First-principles data

- silver magnesium gallium oxide AgMg₂GaO₄ in I-42m, no. 121: optPBE-vdW mean atomic volume 13.1 Å³/atom
- cesium zinc chloride Cs₂ZnCl₄ in I4/mmm, no. 139: r²SCAN mean atomic volume 31.1 Å³/atom
- hafnium aluminum boride Hf₃Al₂B₄ in R32, no. 155, +0.8% [1-100] uniaxial strain: GGA-PBEsol softest optical mode frequency at q = 0 (negative if unstable) 113.6 cm-1
- indium telluride In₃Te in R-3m, no. 166: GGA-PBEsol enthalpy of formation -0.10 eV atom⁻¹
- hcp Ag in P6₃/mmc, no. 194, -2% biaxial strain parallel to (11-20): LDA mean atomic volume 16.0 Å³/atom [experimental value: unstrained Ag (P63/mmc): volume 17.81 Å³/atom (diffraction)]
- BaB2ZrO6 in R-3: PBEsol+U calculated band-gap energy 4.14 eV
- Ir₂CoNi intermetallic in C2/m, no. 12, -0.75% [100] uniaxial strain: r²SCAN (remark: without LO-TO splitting) highest-frequency Γ mode without LO–TO splitting 269 cm-1
- magnesium mercury sulfide MgHgS₂ in P3m1, no. 156, +0.75% [1-100] uniaxial strain: GGA-PBEsol energy relative to the unstrained structure 0.197 meV/atom, applied uniaxial stress (σ > 0 for tension) 0.353 GPa
- lithium silver sulfide LiAgS in F-43m, no. 216: PET-OMAD-S (machine-learned potential) enthalpy of formation -0.68 eV atom⁻¹
- TaCuAl intermetallic in P4/nmm, no. 129: r²SCAN ρ 9.807 g cm⁻³, ⟨dNN⟩ 2.636 Å, a 3.300 Å, c-axis lattice parameter 8.441 Å, average distance from the Cu site to its 10 nearest neighbors 2.683 Å
- LaCo3Pd2 in Cmmm, -1% uniaxial strain along [010]: HISS calculated band-gap energy 0.00 eV
- Pb₃CdSe₃Te in R3m, no. 160: GFN1-xTB (tight binding) mean atomic volume 26.7 Å³/atom
- BaCaPBr in R-3m, no. 166: PET-OMat-S (machine-learned potential) (remark: doubtful: it relaxed to a cell whose proportions differ from the given one's by over 8%) second-order elastic constant C44 4.05 GPa, Poisson's ratio from the Hill-averaged bulk and shear moduli 0.264, longitudinal sound velocity vl (polycrystalline) 2.562 km s⁻¹, transverse wave speed cT in a polycrystalline solid 1.451 km s⁻¹, Debye temperature (elastic) 144.8 K
- CaNb₂Ru₃ intermetallic in P4/mmm, no. 123: HSE (remark: doubtful: it includes the strain energy of another functional's geometry) enthalpy of formation -0.34 eV atom⁻¹
- scandium gallium aluminum nitride ScGaAlN₃ in Imm2, no. 44: r²SCAN maximum distance from N to its first-shell neighbors 2.201 Å
- α-Tl: GGA-PBEsol (remark: without LO-TO splitting) highest-frequency Γ mode without LO–TO splitting 89 cm-1
- barium palladium platinum hydride Ba₂PdPtH₈ in C2/m, no. 12: GGA-PBEsol mean atomic volume 13.6 Å³/atom
- Cd2GeSn3Se6 in C2/m: HISS calculated band-gap energy 0.00 eV
- barium vanadium oxide Ba₂V₃O₉ in P2₁, no. 4, +1% biaxial (001) strain at constant perpendicular cell length: HSE net magnetization 0.07 μ_B/atom
- BaAg2As2 in P4/mmm: HSE (remark: without LO-TO splitting) highest-frequency Γ mode without LO–TO splitting 151 cm-1
- AlPGeS in P3m1, on the lattice of AlPSiS: HSE06+D3 calculated band-gap energy 1.70 eV
- Cd3SnSe4 in I-42m, +2% uniaxial strain along [100], other dimensions held: LDA energy relative to the unstrained structure 2.306 meV/atom, applied uniaxial stress (σ > 0 for tension) 1.251 GPa
- Ga2AlP2As in I-4m2: r²SCAN softest optical mode frequency at q = 0 (negative if unstable) 88.73 cm-1, orientation-averaged phonon thermal conductivity at 300 K 32.92 W m-1 K-1, in-plane (⊥ c) lattice thermal conductivity at 300 K 36.81 W m-1 K-1, isotropic average of the lattice thermal conductivity tensor at 300 K in the absence of isotopic disorder 33.52 W m-1 K-1
- half-Heusler TiPtGe in F-43m, no. 216, at 6 GPa: GW (G0W0 from HSE06) calculated direct band gap 2.458 eV